{"compound": "intermetallic Sc₃Au₂Ga₄(001)", "space_group": "No. 12", "system": "21.9 Å film", "method": "HSE", "density of states within about 0.2 eV of the Fermi energy [states/eV per atom]": 0.319}
{"compound": "intermetallic ZrCuGa", "space_group": "No. 216", "system": "Zr_{Ga}⁰ center, 48-atom cell", "method": "r²SCAN", "density of states within about 0.4 eV of the Fermi energy [states/eV per atom]": 0.274}
{"compound": "intermetallic Co₂CuAl₂(110)", "space_group": "No. 139", "system": "8.0 Å film", "method": "rMS-RPBEl", "remark": "doubtful: it includes the strain energy of another functional's geometry", "specific surface energy [J/m2]": 1.7}
{"compound": "ThOI2", "space_group": "R3m", "system": "sheet, 2 layers", "method": "DFT-LDA", "ionization energy [eV]": 5.9}
{"compound": "wurtzite HgTe", "space_group": "P63mc", "method": "GGA-PBEsol", "V/N [Å³ per atom]": 35, "experiment": "HgTe (F-43m): volume = 33.70 Å³/atom (diffraction)"}
{"compound": "intermetallic La₂Zn₃Al₆", "space_group": "No. 157", "system": "Zr_{La} center, 1 in 6", "method": "rev-vdW-DF2", "density of states within about 0.4 eV of the Fermi energy [states/eV per atom]": 0.274}
{"compound": "intermetallic CaPd₁₂", "space_group": "No. 191", "system": "Co_{Pd} center (10-fold site), 1 in 36", "method": "PET-OMat-S (machine-learned potential)", "substitutional energy [eV]": 0.0}
{"compound": "intermetallic Ta₃W", "space_group": "No. 166", "system": "Vac_{Ta}⁰ center, 32-atom cell, W-rich", "method": "PET-OMat-S (machine-learned potential)", "formation energy E_f [eV]": 3.1}
{"compound": "CuFeI4", "space_group": "C2", "method": "DFT-LDA", "largest local spin magnetic moment μ_spin [μ_B]": 3.606}
{"compound": "LiAgSO₄(100)", "space_group": "No. 82", "system": "7.6 Å film", "method": "HSE", "ionization energy [eV]": 7.9}
{"compound": "AlIn₂GaTeSeS₂", "space_group": "No. 6", "method": "PET-OMAD-S+D3(BJ) (machine-learned potential)", "ΔH_f [eV per atom]": -0.5}
{"compound": "LiNbIrAl", "space_group": "F-43m", "method": "PBEsol+DMFT", "largest paramagnetic-state d-shell local moment at long times [μ_B]": 0.000, "largest instantaneous d-shell magnetic moment [μ_B]": 1.723}